Calculated properties

HfZrNb2O8 (space group Pmm2), under biaxial strain of +2.25% in the (001) plane, other dimensions fixed
functional: PBEsol
remark: doubtful: the average over energy may be far from the value at the Fermi level itself, and can even change the other way
electronic DOS in a window of about ±0.4 eV centered on the Fermi energy: 0.500 states/eV per atom

Nb5Fe4Si4 (space group I4/m)
functional: PBE
unit-cell parameter a: 10.10 angstrom
cell parameter along the c axis: 3.572 angstrom

CuCo7O8 (space group R-3m), in the unit cell of LiCo7O8
functional: AM05
total magnetic moment per atom: 0.01 μ_B/atom

cubic magnesium germanide
functional: r2SCAN
volume: 21.5 Å³/atom

NaInS2 (space group R-3m), +2.4% isotropic strain within the (0001) plane
functional: PBE
unit-cell parameter a: 3.943 angstrom
cell parameter along the c axis: 19.80 angstrom
ρ: 3.775 g/cm³
average nearest-neighbor distance: 2.755 angstrom
minimum first-shell distance around In: 2.693 angstrom
distance from indium to the furthest atom in its first coordination sphere: 2.693 angstrom
observed: unstrained NaInS2 (R-3m): a = 3.803, c = 19.89 Å (powder, X-ray diffraction)

MgLa2TiO6 (space group P4/mmm)
functional: PBE
remark: doubtful: it includes the strain energy of another functional's geometry
enthalpy of formation: -3.07 eV per atom

lithium iridate (Li2IrO3) (space group C2/m), ε_[001] = +3%, uniaxial
functional: AM05
total magnetic moment per atom: 0.17 μ_B/atom

GaAl2BN4 (space group Pmm2)
functional: PBE
ΔE relative to the Pm configuration: -1.816 meV/atom

TlAuSnF6 (space group P3m1)
functional: SevenNet-0 (machine-learned potential)
volume: 16.5 Å³/atom

Pb3S2Se (space group P-3m1)
functional: PBEsol
remark: doubtful: the gap is so narrow that the bands may be crossed or inverted
computed smallest direct gap: 0.031 eV

ReSTe (space group R3m), -1% isotropic strain within the (0001) plane
functional: r2SCAN+D3(BJ)
relative change in the (0001) interplanar spacing: 1.084 %

MgMnTe2 (space group R3m)
functional: PET-OMat-S (machine-learned potential)
remark: not the ground state
volume: 33.3 Å³/atom

VTiNbO6 (space group Cm), +3% biaxial strain in the (001) plane
functional: PBE
volume: 12.0 Å³/atom

V2Ni (space group Fm-3m)
functional: MEAM (force field)
G_VRH: 21.43 GPa
Young's modulus E in the Hill approximation: 61.32 GPa
second-order elastic constant C11: 155.4 GPa
second-order elastic constant C12: 143.7 GPa
second-order elastic constant C44: 47.02 GPa

zinc silicon nitride (ZnSiN2) (space group R-3m), -1% isotropic strain within the (0001) plane
functional: LDA
computed smallest direct gap: 2.708 eV

BeBr2 (space group Ibam), -3.6% uniaxial strain along [001]
functional: GW (G0W0@PBE)
computed smallest direct gap: 7.808 eV

YNi5 (space group P6/mmm), +3% isotropic strain within the (0001) plane
functional: PBEsol
computed band-gap energy: 0.00 eV
observed: unstrained YNi5 (Haucke compound, P6/mmm): band gap = 0 eV (a metal, no gap)

In2AlGaO6 (space group R3), -1% isotropic strain within the (0001) plane
functional: GLLB-SC
computed smallest direct gap: 4.415 eV

CrO3 (space group Ama2), +0.8% biaxial strain in the (010) plane
functional: LDA
remark: doubtful
orientationally averaged effective hole mass (harmonic average): 2.471 m_e

CSi3 (space group P-4m2), +1.5% shear strain between [100] and [001]
functional: LDA
electronic DOS in a window of about ±0.2 eV centered on the Fermi energy: 0.143 states/eV per atom

Si2CGe (space group P3m1), -3.6% uniaxial deformation along [0001], cell otherwise fixed
functional: PBEsol
electronic DOS in a window of about ±0.2 eV centered on the Fermi energy: 0.241 states/eV per atom
Fermi-surface average of v_F: 5.443 10⁵ m/s
strain energy E_s: 18.18 meV/atom
uniaxial tensile stress (negative in compression): -11.11 GPa

NaBiTe2 (space group P4/mmm)
functional: PBE
remark: without LO-TO splitting
ω_max(Γ): 179 cm⁻¹

BaSnZr2O6 (space group Pmm2), under biaxial strain of -3.6% in the (010) plane, other dimensions fixed
functional: PBE
average nearest-neighbor distance: 2.141 angstrom
minimum first-shell distance around Sn: 2.360 angstrom
distance from tin to the furthest atom in its first coordination sphere: 2.369 angstrom

NiCu2Zn (space group P4/mmm), external pressure of 4.5 GPa
functional: PBEsol
product of resistivity and electron mean free path in the ab plane: 9.289 10⁻¹⁶ Ω m²
(ρλ)_c: 17.99 10⁻¹⁶ Ω m²